Simulation summary

Ga2AlP2As [I-4m2, No. 119]
functional: GGA-PBEsol
calculated E_gap: 1.34 eV

OF2 [I41/amd], at 0.5 GPa
functional: HSE06+D3
calculated E_gap: 6.03 eV

Li3CeBi2 [P-3m1]
functional: PBEsol+SOC
calculated E_gap: 0.00 eV

VGeP [I4mm]
functional: r²SCAN
calculated E_gap: 0.00 eV

MgZn5S3Se3 [P3m1, No. 156]
functional: HSE06
calculated E_gap: 2.62 eV

LiNiP [P4/nmm, No. 129]
functional: PBEsol+DMFT
calculated E_gap: 0.00 eV

Rb2InGaH4 [Amm2]
functional: r²SCAN+D4
calculated E_gap: 1.18 eV

Cd3MgS2Te2 [R3m]
functional: HSE06
calculated E_gap: 0.97 eV

Rb5TlC2O6F2 [Pm]
functional: r²SCAN
calculated E_gap: 4.33 eV

KInSe2 [I-4m2, No. 119]
functional: r²SCANh
calculated E_gap: 1.91 eV
expt.: KInSe2 (C2/c): band gap 2.71 eV (film, UV/visible spectroscopy)

Ca6S5Se [C2/m, No. 12], uniaxial strain ε = -2% along [100]
functional: HISS
calculated E_gap: 3.68 eV

lead telluride [P21/m, No. 11], external pressure of 1.5 GPa
functional: HSE06
calculated E_gap: 1.11 eV
expt.: PbTe (cubic, Fm-3m) at ambient pressure: band gap 0.31 eV (298 K)

Ti2WAl3 [P2/m, No. 10]
functional: LDA
calculated E_gap: 0.00 eV

Ca2CdS3 [Immm, No. 71]
functional: vdW-DF3-opt2
calculated E_gap: 0.63 eV

anatase titanium dioxide, uniaxial strain ε = +1% along [110]
functional: TPSS
calculated E_gap: 2.15 eV
expt.: unstrained TiO2 (anatase, I41/amd): band gap 3.3 eV (298 K, stated as direct)

K2BaSrI6 [R3], -0.5% biaxial strain in the (0001) plane
functional: WC
calculated E_gap: 4.06 eV

ordered W0.75Mo0.25C [Cmm2, No. 35]
functional: revTPSS
calculated E_gap: 0.00 eV

TiTaCr4 [F-43m, No. 216]
functional: HSE03+SOC
calculated E_gap: 0.00 eV

Sc4GaB3O12 [P-1, No. 2]
functional: optB88-vdW
calculated E_gap: 3.56 eV

TlInSe2O6F2 [Pm, No. 6]
functional: HSEsol+SOC
calculated E_gap: 3.26 eV

SiP [R3m]
functional: M06-SX
calculated E_gap: 0.82 eV
expt.: SiP (Cmc21): band gap 1.71 eV

NbRh2Zn [Fm-3m, No. 225]
functional: HSE06
calculated E_gap: 0.00 eV

CdMg2Cu2 [I4/mmm]
functional: HSE06
calculated E_gap: 0.00 eV

chalcopyrite copper indium sulfide, -3% isotropic strain within the (001) plane
functional: HSEsol
calculated E_gap: 1.07 eV
expt.: unstrained CuInS2 (tetragonal, I-42d): band gap 1.5 eV (direct)

bismuth oxyselenide [I4/mmm, No. 139]
functional: B1WC
calculated E_gap: 1.29 eV

VSeBr [P21/m], at 6 GPa
functional: MN15-L
calculated E_gap: 0.31 eV

Mo3Ir [Pm-3n], -2% uniaxial strain along [111]
functional: HSE06
calculated E_gap: 0.00 eV
expt.: unstrained Mo3Ir (Pm-3n): band gap 0 eV (a metal, no gap)

WCuAl2 [I4/mmm]
functional: HSE06
calculated E_gap: 0.00 eV

GaAlN2 [P4/nmm], at 4 GPa
functional: HSE06
calculated E_gap: 3.52 eV

WSTe [R3m], +1% biaxial strain in the (0001) plane
functional: r²SCAN+rVV10
calculated E_gap: 0.38 eV

ordered BeHg0.5Zn0.5Te2 [P3m1, No. 156]
functional: HSE06
calculated E_gap: 1.53 eV

AcLaTl2S4 [P2/m, No. 10]
functional: HSE06
calculated E_gap: 2.82 eV